Simulation summary

Task: estimate the SCAN result for ZnO (F-43m).
Answer: computed band gap 1.05 eV
Experiment gives ZnO (F-43m) a band gap of 3.27 eV (zinc blende).

Q: What does DFT (PBE) give for the (10-10) surface of KAlMo2O8 (P-3m1) (4.9 Å film)?
A: The mean NN distance is 1.810 Å, the slab thickness d between the centres of the outermost atoms is 6.915 Å and the minimum distance between any two atoms is 1.690 Å.

Q: What does r2SCAN meta-GGA give for Cu substituting for Ni (12-fold site) in Ti3Ni4 (R-3) (1 in 16) (remark: doubtful: it includes the strain energy of another functional's geometry)?
A: The substitution energy is 0.61 eV.

Task: estimate the DFT (PBE) result for the (1 1 0) tetragonal In2 Se1 Te1 surface (P4/mmm, #123) (d_slab = 9.2 Å).
Answer: mean NN distance 2.920 Å, slab thickness d between the centres of the outermost atoms 6.815 Å and minimum distance between any two atoms 2.653 Å

Q: What does HSE06 hybrid DFT give for rhombohedral Co1 Mn1 Sb2 V2 (R3m, #160)?
A: The computed minimum vertical band gap is 1.131 eV.

Task: estimate the DFT (PBE) result for a (001)-oriented slab of Ni2 V1 (around 8 Å in thickness).
Answer: workfunction 4.88 eV

Task: estimate the r2SCAN meta-GGA result for tetragonal Br1 Cl1 Cs2 (P4/mmm, #123).
Answer: directionally averaged hole effective mass (harmonic mean) 1.172 mₑ, highest Γ-point phonon frequency of the simulation cell 99.91 1/cm and alloy formation enthalpy from the Pm-3m parent compounds CsCl and CsBr 8.251 meV/atom

Task: estimate the r2SCAN meta-GGA result for the (1 0 0) surface plane of tetragonal ZrSiO4 (zirconium silicate) (I-4m2, #119) (d_slab = 7.4 Å).
Answer: CBM depth below vacuum 2.34 eV

Q: What does PBE+D3 give for cubic Ca1 O6 Sn2 Sr1 (Fm-3m, #225) (remark: doubtful)?
A: The directionally averaged hole effective mass (harmonic mean) is 1.063 mₑ.

Q: What does PBE0@PBE give for selenium-site sulfur (S_Se) (site 1 of 5) in monoclinic Cd8 Se5 Te3 (Cm, #8) (on 1 of 10 sublattice sites)?
A: The computed largest spacing between adjacent energy levels near the Fermi level is 1.644 eV and the computed occupied-unoccupied gap is 1.644 eV.

Task: estimate the DFT (PBEsol) result for rhombohedral Hg1 S1 Se1 Zn1 (R3m, #160).
Answer: bulk elastic modulus 63 GPa

Q: What does r2SCAN meta-GGA give for orthorhombic Ge1 Pd2 Si1 (Pmn2_1, #31) (remark: doubtful: it includes the strain energy of another functional's geometry)?
A: The ΔEf is -0.46 eV atom⁻¹.

Task: estimate the HSE06@PBE result for the (0 1 0) surface plane of orthorhombic SrCl2 (strontium chloride) (Pnnm, #58) (d_slab = 10.0 Å).
Answer: CBM depth below vacuum 2.12 eV

Task: estimate the DFT-LDA result for orthorhombic Co1 Ni3 Si8 (Cmmm, #65).
Answer: density of states N(E) averaged over approximately EF ± 0.4 eV 0.196 states/eV per atom

Q: What does SCAN give for the (0 1 0) monoclinic As3 Ga5 Sb2 surface (Cm, #8) (d_slab = 8.4 Å)?
A: The computed minimum vertical band gap is 1.102 eV.
In the lab, GaAs0.6Sb0.4 (alloy, F-43m) shows a band gap of 0.95 eV (298 K, E0 transition; flash-evaporated films and bulk samples, optical measurement).

Task: estimate the EAM (force field) result for alpha-zirconium.
Answer: average volume per atom 23.4 Å³ per atom
Measurements on it find a volume of 23.28 Å³/atom (diffraction).

Task: estimate the DFT (PBE) result for a neutral indium antisite on the arsenic site (In_As) in tetragonal As1 In2 P1 (P-4m2, #115) (relative to the pure elements, supercell of 32 atoms).
Answer: ΔEf 2.31 eV

Q: What does GFN1-xTB (tight binding) give for cubic Ag4 Br3 Cl1 (Pm-3m, #221)?
A: The average volume per atom is 24.4 Å³ per atom.

Q: What does SevenNet-l3i5 (machine-learned potential) give for the (0 1 0) monoclinic Ge1 Ni1 Pt1 Si1 surface (P2_1/m, #11) (d_slab = 5.3 Å)?
A: The surface formation energy is 1.23 J/m².

Task: estimate the DFT-LDA result for a neutral antimony antisite on the boron site (Sb_B) in rhombohedral B1 Ga1 Sb2 (R3m, #160) (periodic cell with 28 atoms).
Answer: density of states N(E) averaged over approximately EF ± 0.4 eV 0.146 states/eV per atom

Task: estimate the PBE0@PBE result for the (010) surface of monoclinic ZrO2 (P21/c) (7.8 Å film).
Answer: ionization potential 5.13 eV

Task: estimate the DFT (PBEsol) result for selenium-site arsenic (As_Se) (site 1 of 4) in trigonal Cd3 Se4 Zn1 (P3m1, #156) (25% As-doped).
Answer: a-axis lattice constant 4.120 Å, unit-cell parameter c 14.26 Å, average distance from the dopant site to its 4 nearest neighbors 2.625 Å and relative variation of the volume per atom -1.347 %

Q: What does DFT (PBEsol) give for tantalum-site hafnium (Hf_Ta) in tetragonal Co6 Nb1 Ta1 (P4/mmm, #123) (on 1 of 4 sublattice sites)?
A: The density of states N(E) averaged over approximately EF ± 0.4 eV is 1.105 states/eV per atom.

Task: estimate the DFT (PBEsol) result for a neutral zirconium antisite on the titanium site (Zr_Ti) in trigonal N3 Ti2 Zr1 (P-3m1, #164) (relative to the pure elements, supercell of 24 atoms) (remark: doubtful: it includes the strain energy of another functional's geometry).
Answer: ΔEf -0.03 eV

Task: estimate the PET-OMat-S+D3(BJ) (machine-learned potential) result for a neutral Rb interstitial in Cs3Rb3Cl3IBr2 (Cmm2) (36-atom cell, from the pure elements).
Answer: ΔEf 1.36 eV

Q: What does DFT (PBE) give for hexagonal C2 N2 Nb3 Ti1 (P-6m2, #187)?
A: The density of states N(E) averaged over approximately EF ± 0.4 eV is 0.435 states/eV per atom.

Task: estimate the vdW-DF2 result for a sheet of r-BN (R3m) (4 layers) (remark: doubtful).
Answer: ionization potential 5.77 eV

Task: estimate the DFT-LDA result for monoclinic GeP (germanium phosphide) (C2/m, #12).
Answer: computed band gap 0.31 eV
When it is measured, the band gap is 0.9 eV.

Task: estimate the DFT (PBE) result for the (1 0 0) orthorhombic Ge1 Pt1 Si1 Ti1 surface (Pmn2_1, #31) (d_slab = 5.5 Å).
Answer: density of states N(E) averaged over approximately EF ± 0.2 eV 0.829 states/eV per atom

Q: What does DFT (PBE) give for the (11-20) surface of Hg2SeTe (R3m) (9.1 Å film)?
A: The computed band gap is 0.63 eV.

Task: estimate the HSE06@PBE result for rutile magnesium fluoride (P4_2/mnm, #136).
Answer: computed band gap 9.11 eV
In the lab, it shows a band gap of 12.2 eV.

Task: estimate the DFT (PBE) result for gallium-site magnesium (Mg_Ga) (site 1 of 2) in hexagonal Ga2 In1 N3 (P6_3mc, #186) (on 1 of 12 sublattice sites).
Answer: a-axis lattice constant 3.339 Å, unit-cell parameter c 16.46 Å, average distance from the dopant site to its 4 nearest neighbors 2.112 Å and relative variation of the volume per atom 0.491 %